Computed values

trigonal SnSrTeO₆ (P312); HSE; computed lowest direct bandgap: 4.726 eV
Ta2Ti2Ir3Rh (Fmmm); r²SCAN (remark: without LO-TO splitting); maximum zone-center phonon frequency (no LO-TO splitting): 268 1/cm
cubic PbCoFeMo (F-43m); DFT-LDA; formation energy per atom: 0.45 eV/atom
rhombohedral LaRbSTe (R3m); AM05; computed energy gap: 1.71 eV
rhombohedral NiSr₂Ge (R3m); SevenNet-0 (machine-learned potential); formation energy per atom: -0.43 eV/atom
tetragonal CoMnTa₄ (I422); PET-OMat-S (machine-learned potential); formation energy per atom: -0.13 eV/atom
LiCaZnF6 (P312); GGA-PBEsol; modulus of rigidity (Hill average): 24.21 GPa; Young's modulus (Voigt–Reuss–Hill average): 64.48 GPa; elastic stiffness constant C11: 91.95 GPa; elastic stiffness constant C12: 50.46 GPa; elastic stiffness constant C13: 50.53 GPa; elastic stiffness constant C33: 87.90 GPa
Sc6Bi3SbTe2 (C2); r²SCAN; formation energy per atom: -1.07 eV/atom
Sr2Ca2Bi2S (I4/mmm), -3% uniaxial strain along [001]; GGA-PBEsol; total energy per atom referenced to zero strain: 8.292 meV per atom; σ_uniaxial (tensile > 0): -2.791 GPa
tetragonal Bi₂Ca₂RbCs (P4mm); GGA-PBEsol; modulus of rigidity (Hill average): 8.95 GPa; Young's modulus (Voigt–Reuss–Hill average): 22.87 GPa; elastic stiffness constant C11: 35.11 GPa; elastic stiffness constant C12: 5.38 GPa; elastic stiffness constant C13: 11.84 GPa
trigonal Co₂CdO₃ (P3m1); rVV10+SOC (remark: not the ground state); DOS near E_F (about ±0.2 eV): 0.786 states/eV per atom; maximum atom-resolved spin moment: 2.460 Bohr magnetons; max. abs. orbital moment on a single atom: 0.136 Bohr magnetons
tetragonal AlIn₄CuTe₈ (P-42m); r²SCAN; V/N: 34.4 Å³/atom
SiN (Pnnm); GGA-PBEsol; computed energy gap: 1.52 eV
monoclinic Zn₂SnRb₂Te₄ (C2/m); HSEsol; computed lowest direct bandgap: 1.353 eV
YAg2 (I4/mmm); MS2 (remark: doubtful: it includes the strain energy of another functional's geometry); formation energy per atom: -0.34 eV/atom [measured: formation enthalpy = -79.8 kJ/mol (high-temperature direct synthesis calorimetry)]
orthorhombic CuPt₂Nb (Pmmm), in the unit cell of WPt₂Cu; r²SCAN; lowest q = 0 optical phonon frequency ν_opt (minus sign if imaginary): 102.1 1/cm
cubic PtIrGe (F-43m); GGA-PBEsol (remark: without LO-TO splitting); maximum zone-center phonon frequency (no LO-TO splitting): 246 1/cm
Fr2BaPbF6 (R3); r²SCAN; V/N: 24.0 Å³/atom
Rh2PtNiAl4 (R-3m); GGA-PBEsol; computed energy gap: 0.00 eV
monoclinic V₃NbO₁₀ (Pm); OFR2 (remark: doubtful: it includes the strain energy of another functional's geometry); formation energy per atom: -2.46 eV/atom
Li4SrP2 (R-3m); HSE; formation energy per atom: -0.92 eV/atom
orthorhombic KRb₃I₄ (Cmmm); TASK; CBM effective mass: 0.39 m₀
BaSrH3Br (C2/m); r²SCAN (remark: doubtful); CBM effective mass: 0.54 m₀
NaBaLaCl6 (P3); GGA-PBEsol; lowest q = 0 optical phonon frequency ν_opt (minus sign if imaginary): 64.55 1/cm; mean electronic dielectric constant ε_∞: 3.522; zero-frequency electronic refractive index (directional average): 1.877; optical anisotropy Δn (n_e − n_o): 0.045
1T-HfS₂, +0.75% (0001) biaxial strain; PBE0; computed lowest direct bandgap: 3.534 eV
MgZn5S6 (P3m1); HSE; computed energy gap: 3.51 eV
TbZnSn2 (P4/nmm); r²SCAN (remark: without LO-TO splitting); maximum zone-center phonon frequency (no LO-TO splitting): 169 1/cm
orthorhombic AlGa₃BP₅ (Imm2); PET-MAD-S 1.6 (machine-learned potential); formation energy per atom: -0.41 eV/atom
rhombohedral Bi₂S₃ (R-3c), [0001] axis strained by +1.6%, remaining dimensions unchanged; HSE; computed energy gap: 1.73 eV [measured: unstrained Bi2S3 (orthorhombic, Pnma): band gap = 1.3 eV]
B2 AlNi; HSE; DOS near E_F (about ±0.2 eV): 0.300 states/eV per atom; average band velocity magnitude at E_F: 9.603 10⁵ m/s
hexagonal CaSiTeO₆ (P-6c2); r2SCAN+D3(BJ)-ATM; V/N: 11.8 Å³/atom
Ba3OS2 (P-3m1), +0.8% uniaxial strain along [1-100]; GGA-PBEsol (remark: without LO-TO splitting); maximum zone-center phonon frequency (no LO-TO splitting): 293 1/cm